{"compound": "rock-salt CdS", "space_group": "Fm-3m, no. 225", "system": "+2% equibiaxial strain in (001), other strain components zero", "observed": "unstrained CdS (P63mc): band gap = 2.42 eV", "method": "HSE06", "theoretical smallest direct gap [eV]": 2.265}